Calculated properties

* GdIr2KS6 (space group #123), at a pressure of 2 GPa: MACE-MPA-0 (machine-learned potential) volume 20.1 Å3/atom
* quartz-type AlAsO4: SevenNet-0+D3(BJ) (machine-learned potential) volume 13.6 Å3/atom [lab value: volume 13.63 Å³/atom (293 K, diffraction)]
* Sb (space group #141): DFT (PBEsol) volume 28.2 Å3/atom [lab value: Sb (R-3m): volume 30.20 Å³/atom (diffraction)]
* NiS (space group Fm-3m), +4.5% uniaxial strain along [111]: DFT (PBE) volume 13.4 Å3/atom [lab value: unstrained NiS (R3m): volume 13.96 Å³/atom (diffraction)]
* Bi2FeAlO6 (space group R-3), -1% biaxial strain in the (0001) plane: SevenNet-l3i5 (machine-learned potential) volume 11.7 Å3/atom
* PbSn (space group #119), at a pressure of 1 GPa: DFT (PBE) volume 30.2 Å3/atom
* delta′-NNb: MS2 volume 10.6 Å3/atom [lab value: volume 10.55 Å³/atom (diffraction)]
* AuNa2Sn (space group #216): DFT (r2SCAN) volume 21.1 Å3/atom